Al2Ru2Nd2B in I4/mmm | DFT-PBE | mean atomic volume: 19.7 Å^3/atom
AgCs2IBr2 in Pnma | HSEsol | computed electronic band gap: 3.89 eV; vs expt.: band gap = 3.53 eV (powder, UV-vis absorption)
Ta2O3Cl4 in C2/m | DFT-r2SCAN | mean atomic volume: 22.3 Å^3/atom
ZrIn2Br6 in P-31c, NM calculation | r2SCAN+rVV10 | computed electronic band gap: 1.81 eV
sodium ferrate(IV) in P-1 | DFT-PBE | net magnetic moment μ: 0.00 μ_B/atom
Be2Ni2Th in I4/mmm | DFT-r2SCAN | mean atomic volume: 13.9 Å^3/atom
Fe2MoB4 in Immm | DFT-PBE | heat of formation: -0.41 eV per atom
sodium trifluoroberyllate in P2_13 | DFT-HSE06 | computed smallest direct band-gap energy Eg,dir: 9.14 eV